Measurements on BaZr0.5Sn0.5O3 (alloy, Pm-3m) find a band gap of 4.2 eV (UV-vis diffuse reflectance at room temperature).
Task: estimate the GGA-PBE result for Ba2ZrSnO6 (space group Fm-3m).
Answer: calculated least direct gap 3.85 eV

Q: What does r2SCAN+rVV10 give for PbP2O6 (space group P-1)?
A: The calculated least direct gap is 4.70 eV.

Task: estimate the HSE result for CuNbN2 (space group R-3m).
Answer: calculated least direct gap 1.45 eV

Task: estimate the GGA-PBEsol result for Rb2LiGaF6 (space group Fm-3m).
Answer: calculated least direct gap 6.30 eV

Q: What does r²SCAN give for RbBiIn2O6 (space group R-3)?
A: The calculated least direct gap is 2.26 eV.

Q: What does HSEsol give for AlBS3 (space group C2/c)?
A: The calculated least direct gap is 1.82 eV, the density is 2.94 g/cm³ and the energy above competing phases is 82 meV/atom.

Task: estimate the r2SCAN+U result for Cs7Fe2F11 (space group I4/mmm).
Answer: calculated least direct gap 3.36 eV

Task: estimate the GGA-PBE result for Cs2MnCrO4 (space group I-4).
Answer: calculated least direct gap 0.92 eV

Q: What does HSE give for Zn2GaZr2N5 (space group R3m)?
A: The calculated least direct gap is 3.52 eV.

Task: estimate the HSE result for Li7ONS (space group I4mm).
Answer: calculated least direct gap 3.71 eV

Task: estimate the r²SCAN result for HgFe2S4 (space group P-42m).
Answer: calculated least direct gap 1.01 eV

Task: estimate the HSE result for C2Cl6 (space group C2/m).
Answer: calculated least direct gap 5.99 eV

Task: estimate the HSE result for Na2AuP (space group Cmcm).
Answer: calculated least direct gap 0.81 eV

Measurements on ZnIn2S4 ((III)a layered polytype, R3m) find a density of 4.38 g/cm³. Measurements on ZnIn2S4 (hexagonal, P63mc) find an optical gap of 2.44 eV (powder, hydrothermal flower-like particles about 1 um across, approximate value, UV-vis diffuse reflectance).
Q: What does r2SCANh give for ZnIn2S4 (space group I-4)?
A: The calculated least direct gap is 2.70 eV, the density is 4.16 g/cm³ and the energy above competing phases is 10 meV/atom.

In experiments on GaI3 (monoclinic, P21/c), the density is 4.5 g/cm³ (298 K).
Q: What does HSE06+D3 give for GaI3 (space group P6_3/mmc)?
A: The calculated least direct gap is 2.76 eV, the density is 3.46 g/cm³ and the energy above competing phases is 203 meV/atom.

Q: What does HSE give for rorisite (CaClF) (space group P4/nmm)?
A: The calculated least direct gap is 7.27 eV.

Task: estimate the r2SCAN+U result for AlCrO3 (space group R-3).
Answer: calculated least direct gap 3.84 eV

Experiment gives VCl3 (R-3) a band gap of 2.08 eV (film, 1 layer, 4.3 K, scanning tunnelling spectroscopy).
Task: estimate the r2SCAN+U+rVV10 result for VCl3 (space group C2/c).
Answer: calculated least direct gap 1.54 eV

Q: What does HSE give for CsBH4S4 (space group P4/n)?
A: The calculated least direct gap is 5.36 eV.

Q: What does HSE06+D3 give for CaBi2S4 (space group R-3m)?
A: The calculated least direct gap is 1.78 eV, the density is 5.73 g/cm³ and the energy above competing phases is 51 meV/atom.

Q: What does HSE give for Na2Ga2Se3 (space group C2/m)?
A: The calculated least direct gap is 2.13 eV.

Task: estimate the r2SCAN+rVV10 result for K2HgSnPo4 (space group I-42m).
Answer: calculated least direct gap 0.47 eV

Task: estimate the HSE result for MgGa2Te4 (space group Pc).
Answer: calculated least direct gap 2.32 eV

Task: estimate the r2SCANh result for BeAl2SeS3 (space group Pmn2_1).
Answer: calculated least direct gap 3.43 eV and density 2.88 g/cm³

Q: What does r2SCAN+D4 give for Zn2Sc2(CN2)5 (space group C2/m)?
A: The calculated least direct gap is 3.11 eV.

Q: What does HSE give for Li4Sb2S5 (space group C2/m)?
A: The calculated least direct gap is 0.72 eV.

Task: estimate the r2SCAN+rVV10 result for NaAcSiSe4 (space group P2_1).
Answer: calculated least direct gap 2.87 eV

Task: estimate the HSE result for RbInSn2 (space group P2_12_12_1).
Answer: calculated least direct gap 0.75 eV

Task: estimate the HSE result for BaCuP (space group P6_3/mmc).
Answer: calculated least direct gap 0.94 eV, density 5.45 g/cm³ and energy above competing phases -85 meV/atom

Q: What does HSE give for RbAuF2 (space group R-3m)?
A: The calculated least direct gap is 5.37 eV.

Q: What does HSE give for CsRb4F5 (space group P4/m)?
A: The calculated least direct gap is 8.45 eV.

Task: estimate the HSE result for ordered Cd0.5Zn0.5Te (space group I-42d).
Answer: calculated least direct gap 1.79 eV